DFT results

Crystal, Symmetry, Theory, Result, measured
D019 ZrNi3, P63/mmc, r2SCAN, V/N 12.8 Å³ per atom, volume 13.27 Å³/atom (diffraction)
YCuSn₂, No. 129, r2SCAN, incompressibility 70 GPa, -